Simulation summary

- LaTeO in Cmce: PBEsol volume 22.9 A^3/atom
- AgAlSc4Se8 in P-42m, No. 111, +2.4% uniaxial strain along [100]: PBEsol volume 27.6 A^3/atom
- AgCuGa2Se4 in Fmm2, No. 42: PBEsol volume 22.9 A^3/atom
- CsCl-type AsSc: WC volume 18.8 A^3/atom [expt.: AsSc (Fm-3m): volume = 20.39 Å³/atom (diffraction)]
- CN in Pnnm, No. 58, at 16 GPa: HSE12s volume 5.8 A^3/atom
- FeNi2Ta in P4/mmm, No. 123: PET-OMat-S (machine-learned potential) volume 12.3 A^3/atom
- F6NbZn in Fm-3m, No. 225: optB86b-vdW volume 16.1 A^3/atom
- CoMg2Sc2 in I4/mmm, No. 139: BEEF-vdW volume 20.1 A^3/atom
- Al3Ni4W in I4/mmm, No. 139: PBEsol volume 12.3 A^3/atom
- O5TaW in C2/c, No. 15: SevenNet-0 (machine-learned potential) volume 16.6 A^3/atom
- Fe4NiPd3 in I4/mmm, No. 139: PBEsol volume 12.6 A^3/atom
- Ge6Si5Sn in P3m1, No. 156: GFN1-xTB (tight binding) volume 23.7 A^3/atom